Calculated properties

According to PET-OMat-S (machine-learned potential), orthorhombic CuAgCo (space group Imm2) has a bulk elastic modulus of 124 GPa. At the DFT (PBEsol) level, cubic ZrSrO₃ (space group Pm3̄m) (at 5 GPa) shows a bulk elastic modulus of 186 GPa. Experimentally, ZrSrO3 (Pnma) at ambient pressure has a bulk modulus of 157 GPa (powder, quoted from McKnight et al. and Knight and Bull). At the MACE-MPA-0 (machine-learned potential) level, tetragonal Ni₃PtCo₃W (space group P4̄m2) shows a bulk elastic modulus of 218 GPa. According to DFT (PBE), cubic PbHfSr₂O₆ (space group Fm3̄m) has a bulk elastic modulus of 138 GPa. According to SevenNet-0 (machine-learned potential), rhombohedral Zr₅Hf₂N₇ (space group R3̄m) has a bulk elastic modulus of 266 GPa. According to PET-OMAD-S (machine-learned potential), CdSnSb2 (space group R3m) has a bulk elastic modulus of 41 GPa. At the rigid-ion Morse (force field) level, tetragonal FeCuCa₂O₄ (space group P4/mmm) (remark: doubtful: it relaxed to a cell whose proportions differ from the given one's by over 8%) shows a bulk elastic modulus of 139 GPa. According to DFT (r2SCAN), β-HgCu₂I₄ (space group I4̄2m) has a bulk elastic modulus of 20 GPa. At the PET-OMat-S (machine-learned potential) level, MgCu2-type SrAl2 (space group Fd-3m) shows a bulk elastic modulus of 48 GPa. According to DFT (PBE), cubic PtScSb (space group F4̄3m) (on the lattice of ScNiSb) has a bulk elastic modulus of 201 GPa. According to SevenNet-l3i5 (machine-learned potential), cubic Pd₃V (space group Pm3̄m) (remark: not the ground state) has a bulk elastic modulus of 178 GPa. Measurements on Pd3V (I4/mmm) find a bulk modulus of 180.3 GPa (ultrasonic sound velocities at 10 MHz). According to EAM (force field), tetragonal NiCuPtCo (space group P4mm) has a bulk elastic modulus of 167 GPa. At the DFT (PBEsol) level, AlNO4 (space group P3221) shows a bulk elastic modulus of 77 GPa. According to PET-MAD-S 1.6 (machine-learned potential), tetragonal ordered Ga₀.₇₅Al₀.₂₅As (space group P4̄m2) has a bulk elastic modulus of 65 GPa. At the DFT (PBEsol) level, KAgCl2 (space group P-3m1) shows a bulk elastic modulus of 34 GPa. At the DFT (r2SCAN) level, B2 LaMg (space group Pm3̄m) shows a bulk elastic modulus of 35 GPa. According to DFT (PBEsol), L12-ordered AuFe₃ has a bulk elastic modulus of 186 GPa. According to DFT-LDA, Ba2TiRuO6 (space group P4/mmm) has a bulk elastic modulus of 204 GPa. According to DFT (PBEsol), MgZn5Se6 (space group Pmm2) has a bulk elastic modulus of 62 GPa. According to PET-MAD-S 1.6 (machine-learned potential), tetragonal In₂CuAsS₂ (space group I4̄m2) has a bulk elastic modulus of 64 GPa. At the PET-OMat-S (machine-learned potential) level, Mn2ZrTiO6 (space group R3) shows a bulk elastic modulus of 142 GPa. At the DFT (PBEsol) level, B1 HfC shows a bulk elastic modulus of 255 GPa. Experimentally, it has a bulk modulus of 241 GPa (298 K). At the MACE-MPA-0+D3(BJ) (machine-learned potential) level, ScGa2AlO6 (space group R3) shows a bulk elastic modulus of 194 GPa. According to PET-MAD-S 1.6 (machine-learned potential), rock-salt SnSb (space group Fm3̄m) has a bulk elastic modulus of 57 GPa. According to WC, face-centered cubic Co has a bulk elastic modulus of 239 GPa. Experiment gives Co (Fm-3m) a bulk modulus of 182 GPa (300 K). At the DFT (PBEsol) level, rhombohedral AuPt (space group R3̄m) shows a bulk elastic modulus of 230 GPa. At the PBE+D3(BJ)-ATM+SOC level, bcc Nb shows a bulk elastic modulus of 183 GPa. As measured, Nb (Im-3m) has a bulk modulus of 170.3 GPa (bcc, polycrystal, 298 K). At the DFT (r2SCAN) level, tetragonal SnMgAs₂ (space group I4̄2d) (on the lattice of MgGeAs2) shows a bulk elastic modulus of 85 GPa. At the SevenNet-l3i5+D3(BJ) (machine-learned potential) level, rhombohedral InYO₃ (space group R32) shows a bulk elastic modulus of 146 GPa. At the DFT (r2SCAN) level, trigonal Hf₂N₂Se (space group P3̄m1) (on the lattice of Hf2N2S) shows a bulk elastic modulus of 212 GPa. At the PET-OMat-S (machine-learned potential) level, hexagonal ordered Ta₀.₅Nb₀.₅N (space group P6̄m2) shows a bulk elastic modulus of 338 GPa. At the PET-OMAD-S (machine-learned potential) level, 2H delafossite GaCuO₂ shows a bulk elastic modulus of 162 GPa. Experiment gives GaCuO2 (delafossite, R-3m) a bulk modulus of 202 GPa (powder).